Task: estimate the DFT (r2SCAN) result for tetragonal CrGeZr (I4/mmm, No. 139) (remark: not the ground state; doubtful).
Answer: volume 16 Å³/atom

Task: estimate the SevenNet-0 (machine-learned potential) result for trigonal In3Ni2 (P-3m1, No. 164) (+1.5% uniaxial strain along [11-20]).
Answer: energy relative to the unstrained cell 0.659 meV/atom and uniaxial stress, positive in tension 0.791 GPa

Q: What does DFT (r2SCAN) give for monoclinic OPrSe2V (C2/m, No. 12) (-1.5% biaxial strain in the (001) plane)?
A: The density of states within about 0.2 eV of the Fermi level is 0.261 states/eV per atom, the spin polarisation near the Fermi level is 88.41 % and the largest spin moment on one atom is 1.898 μB.

Q: What does r²SCAN+rVV10 give for orthorhombic ReRu2Y2 (Immm, No. 71)?
A: The formation energy is -0.2 eV/atom.

Q: What does DFT (PBEsol) give for Co2PtPdSi2 (P-4m2)?
A: The formation energy is -0.5 eV/atom.

Task: estimate the DFT (PBEsol) result for BaPbO2 (P4/mmm).
Answer: hole mass (harmonic mean over directions) 0.156 m_e, shear modulus (Hill average) 39.78 GPa, Young's modulus (Hill average) 103.7 GPa, elastic constant C11 134.0 GPa and elastic constant C12 71.92 GPa

Q: What does DFT (PBEsol) give for rhombohedral MgNdOP (R-3m, No. 166) (-0.8% biaxial strain in the (11-20) plane)?
A: The net magnetic moment is 0.8 μB/atom.

Q: What does rVV10 give for triclinic C8H10FNO (P-1, No. 2)?
A: The volume is 8 Å³/atom.

Task: estimate the hybrid DFT (HSE06) result for monoclinic B3O15P3PbSr2 (C2, No. 5) (+2% uniaxial strain along [100]).
Answer: calculated band gap 6.7 eV

As measured, GaIr (Pm-3m) has a volume of 13.55 Å³/atom (diffraction).
Task: estimate the DFT (r2SCAN) result for rhombohedral GaIr (R-3m, No. 166).
Answer: volume 14 Å³/atom

Q: What does SevenNet-l3i5 (machine-learned potential) give for rhombohedral F6PbV (R-3m, No. 166)?
A: The elastic constant C11 is 63.43 GPa, the elastic constant C12 is 69.01 GPa, the elastic constant C13 is 43.42 GPa, the elastic constant C33 is 112.2 GPa and the elastic constant C44 is 0.39 GPa.

Task: estimate the hybrid DFT (HSE06) result for orthorhombic TeV (Cmcm, No. 63).
Answer: calculated band gap 0.3 eV